Calculated properties

When Fe4GeSi3 (space group R3) (+3% biaxial strain in the (0001) plane) is calculated with DFT (PBEsol) (remark: doubtful: the gap is so narrow that the bands may be crossed or inverted), the theoretical smallest direct gap is 0.109 eV. When rhombohedral BiAlO3 (space group R3c) (-3% biaxial strain in the (0001) plane) is calculated with HSE06@PBE, the theoretical band gap is 3.98 eV. When Nb2VRe (space group P2/m) (+1% uniaxial strain along [010]) is calculated with PET-OMat-S (machine-learned potential), the energy relative to the unstrained cell is 0.834 meV/atom and the uniaxial stress, positive in tension is 1.609 GPa. We ran DFT (PBEsol) on TaNbP2 (space group P3m1) and found that its density of states at the Fermi level is 0.434 states/eV per atom and its mean Fermi velocity is 2.062 10⁵ m/s. When ZrVSe4 (space group Pc) (-3.6% biaxial strain in the (001) plane) is calculated with SevenNet-0 (machine-learned potential), the energy relative to the unstrained cell is 20.71 meV/atom and the mean in-plane stress, positive in tension is -4.242 GPa. We ran DFT (PBE) on Pb2F2ClBr (space group P4mm) (-3% uniaxial strain along [100]) (remark: doubtful) and found that its hole mass (harmonic mean over directions) is 1.573 m_e. We ran rev-vdW-DF2 on GeBi2Sb2Te7 (space group P3m1) (remark: doubtful: the gap is so narrow that the bands may be inverted) and found that its electron effective mass is 0.11 m_e. When a sheet of GeSb2Te4 (+1% uniaxial strain along a shortest lattice vector) is calculated with HSE06 hybrid DFT, the theoretical smallest direct gap is 0.672 eV. When TiTaMo4 (space group P2/m) (-1.5% biaxial strain in the (001) plane) is calculated with EAM (force field), the volume is 16.0 Å³/atom. When B2 RuAl (space group Pm-3m) (+2.4% biaxial strain in the (001) plane) is calculated with DFT (PBEsol), the density of states within about 0.2 eV of the Fermi level is 0.786 states/eV per atom, the mean Fermi velocity is 5.556 10⁵ m/s and the mean in-plane stress, positive in tension is 7.891 GPa. When BeCo (space group Pm-3m) is calculated with DFT (PBEsol), the volume is 8.6 Å³/atom. Measurements on it find a volume of 8.85 Å³/atom (diffraction). We ran DFT (PBEsol) on La4PdCoO8 (space group C2/m) and found that its magnetic moment is 0.17 μB/atom. We ran DFT-LDA on Al4Te2SeS (space group P3) and found that its theoretical band gap is 0.74 eV. When B2NP (space group R3m) (Pm order with 50% unlike pairs) is calculated with DFT (PBE), the volume is 8.9 Å³/atom. We ran DFT (PBEsol) on L10 CoPt (space group P4/mmm) (spins alternating (110) planes) (remark: doubtful: it includes the strain energy of another functional's geometry) and found that its energy relative to the ferromagnetic start is 270.2 meV per Co atom. We ran PET-OMAD-S (machine-learned potential) on Pb2STe (space group R-3m) and found that its elastic constant C44 is 43.32 GPa, its Poisson's ratio (Hill average) is 0.292, its longitudinal speed of sound in a polycrystal is 3.123 km/s, its transverse speed of sound in a polycrystal is 1.694 km/s and its elastic Debye temperature is 182.2 K. We ran PBE+D3(BJ) on a sheet of CuAlAsI (remark: doubtful) and found that its work function is 4.24 eV. When Mg3ZnO4 (space group Cmmm) is calculated with DFT (PBEsol), the longest distance from Mg to its first shell of neighbours is 2.113 Å. When TiVO4 (space group I-4m2) is calculated with DFT (PBEsol), the lattice constant a is 3.743 Å, the lattice constant c is 9.362 Å, the density is 4.122 g/cm³, the mean distance to the nearest neighbour is 1.909 Å, the shortest distance from O to its first shell of neighbours is 1.902 Å and the longest distance from O to its first shell of neighbours is 2.005 Å. When CdSn2ZnO4 (space group Imm2) (at 3 GPa) is calculated with r2SCAN+D3(BJ), the longest distance from Zn to its first shell of neighbours is 2.010 Å and the change in volume is -7.218 %. When B4N3P (space group P-6m2) is calculated with GFN1-xTB (tight binding) (remark: doubtful: it relaxed to a cell whose proportions differ from the given one's by over 8%), the lowest optical phonon at the zone centre (negative if imaginary) is -734.3 cm⁻¹. When VNiGe2Si2 (space group F222) is calculated with SevenNet-0 (machine-learned potential), the volume is 13.7 Å³/atom. When Hf2ZrNb2N5 (space group R3m) is calculated with r2SCAN meta-GGA, the density of states within about 0.2 eV of the Fermi level is 0.320 states/eV per atom. When ZrTi3O8 (space group P2) (+1.6% uniaxial strain along [001], other dimensions held) is calculated with r2SCAN meta-GGA (remark: doubtful), the electron effective mass is 4.25 m_e. We ran DFT (PBEsol) on a two-dimensional crystal of Ga2Se2Te (on the lattice of Sb2Se2Te) (remark: doubtful) and found that its work function is 5.46 eV. We ran WC on MnPdGe (space group P-62m) (no spin) and found that its theoretical band gap is 0.00 eV. When GaN (gallium nitride) (+3% biaxial strain in the (0001) plane) is calculated with DFT (PBEsol), the lowest optical phonon at the zone centre (negative if imaginary) is 139.6 cm⁻¹, the mean electronic relative permittivity is 6.136 and the long-wavelength refractive index (mean over directions) is 2.477. Measurements on unstrained GaN (hexagonal, P63mc) find an electronic permittivity of 5.35 (298 K) and a refractive index of 2.33 (at 1240 nm, at 1 eV). When NbMo (space group Cmmm) is calculated with PET-MAD-S 1.6 (machine-learned potential), the volume is 16.8 Å³/atom. We ran AM05 on RuSi2 (space group Fm-3m) and found that its density of states within about 0.2 eV of the Fermi level is 0.721 states/eV per atom and its mean Fermi velocity is 5.830 10⁵ m/s. When CaScBiTe2Se2 (space group P2/m) is calculated with PET-OMat-S (machine-learned potential), the shear modulus (Hill average) is 22.17 GPa, the Young's modulus (Hill average) is 54.98 GPa, the Poisson's ratio (Hill average) is 0.240, the longitudinal speed of sound in a polycrystal is 3.445 km/s, the transverse speed of sound in a polycrystal is 2.014 km/s and the elastic Debye temperature is 212.4 K. We ran DFT (PBE) on a sheet of InSbS3 (on the lattice of BiSbS3) and found that its ionization potential is 6.08 eV. When omega-phase titanium (+1.6% biaxial strain in the (11-20) plane, other dimensions held) is calculated with MACE-MPA-0 (machine-learned potential), the energy relative to the unstrained cell is 8.328 meV/atom and the mean in-plane stress, positive in tension is 4.768 GPa.